First-principles data

According to r²SCAN+D3(BJ), Cl3F3GeSi in C2/m (at 2 GPa) has a calculated electronic band gap of 5.38 eV.
At the r²SCAN+D3(BJ)+SOC level, the Mo-Pt compound Mo3Pt5 in Pmm2 (+3.6% uniaxial strain along [100]) shows a calculated electronic band gap of 0.00 eV.
According to r²SCAN+D3(BJ), VSn3Se8 (vanadium tin selenide) in P-3m1 (-0.75% biaxial strain in the (0001) plane) has a calculated electronic band gap of 0.00 eV.
According to HSE06, CsKLiSb in P21/m (on the lattice of CsRbLiSb) has a calculated electronic band gap of 1.50 eV.
When unstrained GeSe2 (amorphous, glass) is measured, the optical gap is 2.24 eV (approximate). According to HSE06, germanium diselenide in Fdd2 (-2.4% biaxial strain in the (100) plane) has a calculated electronic band gap of 2.54 eV.
According to WC, FO4SeTl3 in I4/mcm has a calculated electronic band gap of 3.00 eV.
At the r2SCAN level, ordered ZnGa0.5Al0.5 in C2/m (+1.2% biaxial strain in the (001) plane) shows a calculated electronic band gap of 0.00 eV.
At the SCAN level, Pb3HgS4 (lead mercury sulfide) in P1 shows a calculated electronic band gap of 0.97 eV.
Measurements on unstrained PtAl (P213) find a band gap of 0 eV (a metal, no gap). According to r²SCAN+SOC, B20 PtAl in P213 (+1.5% uniaxial strain along [110]) has a calculated electronic band gap of 0.00 eV.
When Ga2PAs (alloy, F-43m) is measured, the band gap is 2.0 eV (300 K). According to sX-LDA, Ga2PAs in R-3m has a calculated electronic band gap of 0.72 eV.
At the AK13 level, O6SbScY2 in R3 shows a calculated electronic band gap of 3.05 eV.
According to HISS, C6CrGe3Ta2 in P3m1 (on the lattice of Ta2TiGe3C6) has a calculated electronic band gap of 0.00 eV.
At the r2SCAN level, Ag4Sn3Se8 in R-3m shows a calculated electronic band gap of 0.00 eV.
At the HSE06 level, EuZnIn in Imm2 (-0.8% biaxial strain in the (001) plane) shows a calculated electronic band gap of 0.00 eV.
At the HISS level, NbSe2Te2Zr in P3m1 shows a calculated electronic band gap of 0.00 eV.
According to rev-vdW-DF2, S7TeV2W2 in P3m1 (on the lattice of Nb2W2S7Te) has a calculated electronic band gap of 0.00 eV.
According to HSE06, Nb4W5 in I4/mmm (+3.6% uniaxial strain along [110]) has a calculated electronic band gap of 0.00 eV.
According to HSE06, the Mn-Co-Zn-In compound Mn4Co8ZnIn3 in Pm-3m (+1% biaxial strain in the (110) plane) has a calculated electronic band gap of 0.00 eV.
At the HSE06 level, Ti2SnS6 (titanium tin sulfide) in P-3m1 shows a calculated electronic band gap of 1.04 eV.
According to HSE06, In7Te10 (indium telluride) in R32 has a calculated electronic band gap of 1.76 eV.
According to GW (G₀W₀@PBE), CSe2 in Cmce (at 0.5 GPa) has a calculated electronic band gap of 4.06 eV.
According to HSE06, Ru2FeNiAl4 in P4mm has a calculated electronic band gap of 0.00 eV.
At the HSE06 level, Se2Te2V3 in C2/m (spins ferromagnetic) shows a calculated electronic band gap of 0.00 eV.
According to HSE06, K5HF4 in R-3m has a calculated electronic band gap of 4.66 eV.
According to HSE06@PBE, ZnGaAlS4 in I-4 (-1.2% biaxial strain in the (001) plane) has a calculated electronic band gap of 4.04 eV.
At the HSE06 level, Ca3Au2Zn2Sb4 (calcium gold zinc antimonide) in P-3m1 (+2.4% biaxial strain in the (0001) plane) shows a calculated electronic band gap of 0.00 eV.
In experiments on Nb2Pt (P42/mnm), the band gap is 0 eV (a metal, no gap). At the HSE06 level, the Nb-Pt compound Nb2Pt in I4/mcm shows a calculated electronic band gap of 0.00 eV.
At the vdW-DF3-opt2 level, SnSTe in F-43m (on the lattice of ReSTe) shows a calculated electronic band gap of 0.00 eV.
At the rVV10 level, C20H10N2 in P-1 shows a calculated electronic band gap of 0.88 eV.
At the MGGAC level, Ba2TiSnS6 (barium titanium tin sulfide) in P4mm (-2.4% biaxial strain in the (001) plane) (remark: doubtful: the gap is so narrow that the bands may be crossed or inverted) shows a calculated electronic band gap of 0.13 eV.
According to HSE12s, Ge3NiPdRu2Si in P1 (P1 order with 50% unlike pairs) has a calculated electronic band gap of 0.00 eV.
According to HSE06, the Pt-Ni-Al compound Pt2NiAl3 in P-4m2 (at 16 GPa) has a calculated electronic band gap of 0.00 eV.